DFT results

At the SevenNet-l3i5 (machine-learned potential) level, PbTiO2Te (P4mm, #99) shows an elastic constant C44 of 11.79 GPa, an isotropic Poisson ratio (VRH) of 0.356, a longitudinal wave speed c_L in a polycrystal of 3.749 km s⁻¹, a transverse acoustic velocity v_T in polycrystalline form of 1.772 km s⁻¹ and a Debye temperature Θ_D from the average sound velocity of 218.4 K.

According to AM05, HfZrO4 (Pmmn, #59) (+0.5% strain applied along the [100] axis) (remark: doubtful) has a hole effective mass (harmonic mean over directions) of 1.143 mₑ.

At the PBEsol+SOC level, Ru3Rh (Pm-3m, #221) ((110) in-plane biaxial strain of +1%) shows a density of electronic states g(E) within roughly 0.2 eV on either side of the Fermi level of 0.972 states/eV per atom and an average band velocity magnitude at E_F of 6.089 10⁵ m/s.

At the PBEsol level, WMoO6 (Imma, #74) ((001) in-plane biaxial strain of +3%) shows a ΔE vs. the undeformed cell of 33.12 meV atom⁻¹ and an average in-plane stress (tensile positive) of 12.78 GPa.

At the PBEsol level, LiNbO3 (C2/m, #12) (-0.8% strain applied along the [100] axis) shows a hole effective mass (harmonic mean over directions) of 1.454 mₑ, a ΔE vs. the undeformed cell of 0.539 meV atom⁻¹ and a uniaxial tensile stress (negative in compression) of -1.403 GPa.

At the PBE+U level, Li2Co3VO8 (R-3m) shows a largest atomic spin magnetic moment of 0.000 μB.

At the PBE level, AgMgAsS3 (Cc) shows a theoretical lowest direct band-gap energy E_dir of 2.140 eV.

According to PBEsol, a two-dimensional crystal of HfSnS2Te2 (uniaxially strained in-plane by +3%, normal to a shortest lattice vector, remaining dimensions unchanged) has a density of electronic states g(E) within roughly 0.2 eV on either side of the Fermi level of 0.263 states/eV per atom and a 2D uniaxial stress σ (positive in tension) of 1.400 N/m.

At the MACE-MPA-0 (machine-learned potential) level, Na4Sb3Br3 (Cm) shows an average volume per atom of 35.6 A^3/atom.

According to CHGNet 0.3.0 (machine-learned potential), In6MoO12 (R-3, #148) (remark: without LO-TO splitting) has a highest optical phonon frequency at Γ of 767 1/cm.

According to PBE, Mg2SSe (P3m1) has a length of lattice vector a of 4.150 Å, a unit-cell edge length c of 6.679 Å, a ρ_calc of 2.661 g cm⁻³, a mean nearest-neighbour distance of 2.498 Å, a shortest Se–neighbor distance in the first coordination shell of 2.560 Å and a distance from selenium to the furthest atom in its first coordination sphere of 2.602 Å.

At the WC level, GeSi3 (Cmcm, #63) (+3% strain applied along the [001] axis) shows a theoretical lowest direct band-gap energy E_dir of 0.242 eV.

At the MACE-MPA-0 (machine-learned potential) level, MnCdZn2O4 (Pm, #6) shows an average volume per atom of 13.9 A^3/atom.

At the r²SCAN level, Ge2Si3 (C2/m, #12) ((001) in-plane biaxial strain of -1%) shows an average volume per atom of 20.8 A^3/atom.

At the PBE level, Sr2HfTiO6 (P4/mmm, #123) shows a conduction-band effective mass of 0.69 mₑ.

At the r²SCAN level, RuNiAg (Fmm2) shows a density of electronic states g(E) within roughly 0.2 eV on either side of the Fermi level of 0.859 states/eV per atom, an average band velocity magnitude at E_F of 4.144 10⁵ m/s, a spin polarisation of the electronic states near the Fermi level of -47.27 % and a largest atomic spin magnetic moment of 1.224 μB.

At the PBE level, 27R-SiC (R3m, #160) (+1.5% strain applied along the [1-100] axis) shows a mean strain normal to the load axis of -0.202 %.

At the PET-OMAD-S (machine-learned potential) level, Al3PAs2 (P3m1) shows a G_H of 37.44 GPa, an E_VRH of 95.76 GPa, an elastic constant C11 of 130.1 GPa, an elastic constant C12 of 47.68 GPa, an elastic constant C13 of 38.91 GPa and an elastic constant C33 of 138.3 GPa.

At the LDA level, MgZn2O3 (Cmc21, #36) (+4.5% shear deformation between [010] and [100]) shows a hole effective mass (harmonic mean over directions) of 0.845 mₑ, a ΔE vs. the undeformed cell of 2.986 meV atom⁻¹ and a tangential stress of 1.858 GPa.

According to PET-OMat-S (machine-learned potential), Sr3CdFe2O6 (C2/m) (+1.6% biaxial strain in the (100) plane) has a ΔE vs. the undeformed cell of 4.315 meV atom⁻¹ and an average in-plane stress (tensile positive) of 2.851 GPa.

At the MACE-MPA-0 (machine-learned potential) level, Ga3Al5N8 (Cm, #8) ((001) in-plane biaxial strain of -0.5%) shows an average volume per atom of 11.0 A^3/atom.

According to LDA, ScZrCo2In (Cmmm, #65) (external pressure of 5 GPa) (remark: doubtful) has a shortest Co–neighbor distance in the first coordination shell of 2.335 Å.

At the MACE-MPA-0 (machine-learned potential) level, ScBa2NbO6 (P4/mmm, #123) shows an average volume per atom of 14.6 A^3/atom.

According to PET-OMat-S (machine-learned potential), In5GaSb6 (Pm, #6) has an E_form of -0.11 eV atom⁻¹.

At the LDA level, MnFeCoSi (F-43m) shows a ρ_calc of 7.960 g cm⁻³, a mean nearest-neighbour distance of 2.375 Å, a length of lattice vector a of 5.485 Å and a mean bond length between the Mn site and its 8 nearest neighbours of 2.375 Å. As measured, it has a = 5.658 Å (polycrystal, 295 K, X-ray diffraction).

According to PBEsol, Cd2ZnS2Se (Imm2) (-2.4% uniaxial strain along [010]) (remark: without LO-TO splitting) has a highest optical phonon frequency at Γ of 313 1/cm.

At the PBEsol level, KCaCO3F (P-6m2, #187) ((0001) in-plane biaxial strain of -2.4%) shows a ΔE vs. the undeformed cell of 7.842 meV atom⁻¹ and an average in-plane stress (tensile positive) of -3.542 GPa.

At the PBE level, Pb2HfTiO6 (I4mm, #107) shows an average volume per atom of 13.9 A^3/atom.

At the PW91 level, Mn2Ni2N (Cmmm, #65) (external pressure of 3 GPa) shows a density of electronic states g(E) within roughly 0.2 eV on either side of the Fermi level of 0.734 states/eV per atom, a spin polarisation of the electronic states near the Fermi level of -27.46 % and a largest atomic spin magnetic moment of 2.563 μB.

According to HSE06@PBE, Zn2SnTe3 (P3m1, #156) has a theoretical lowest direct band-gap energy E_dir of 1.549 eV.

According to PBEsol, Ge3Sn (P3m1) has an E_form of 0.05 eV atom⁻¹.

According to PBE, HfTi2VO8 (P2, #3) has an average volume per atom of 12.2 A^3/atom.